According to DFT (PBEsol), RaAu (space group Pm-3m) has a formation energy of -0.54 eV per atom. According to r2SCAN+D3, BiTaO4 (bismuth tantalum oxide) (space group C2/c, #15) has a formation energy of -2.44 eV per atom. At the r2SCAN+rVV10 level, RbCuZnI6 (rubidium copper zinc iodide) (space group P2, #3) shows a formation energy of -0.60 eV per atom. At the r2SCAN+rVV10 level, Rb2PtTe2 (rubidium platinum telluride) (space group Immm, #71) shows a formation energy of -0.94 eV per atom. At the hybrid DFT (HSE06) level, GdFe2H6 (gadolinium iron hydride) (space group F-43m, #216) shows a formation energy of -0.27 eV per atom. According to DFT (r2SCAN), SrTeO3 (space group R3m, #160) has a formation energy of -1.91 eV per atom. According to DFT (r2SCAN), CuSe (space group F-43m) has a formation energy of -0.19 eV per atom. Measurements on CuSe (P63/mmc) find a formation enthalpy of -39.6 kJ/mol (at 298 K, by calorimetry). At the DFT (r2SCAN) level, Nb2Ga2C (niobium gallium carbide) (space group R-3m, #166) shows a formation energy of -0.47 eV per atom. At the DFT (r2SCAN) level, fergusonite CeNbO4 shows a formation energy of -3.39 eV per atom. At the DFT (r2SCAN) level, LiMg2IO6 (space group R3, #146) shows a formation energy of -1.78 eV per atom. According to DFT (r2SCAN), Li3PdH3 (lithium palladium hydride) (space group P63/m, #176) has a formation energy of -0.40 eV per atom. At the r2SCAN+rVV10 level, ZrSb2 (space group P4/nmm) shows a formation energy of -0.60 eV per atom.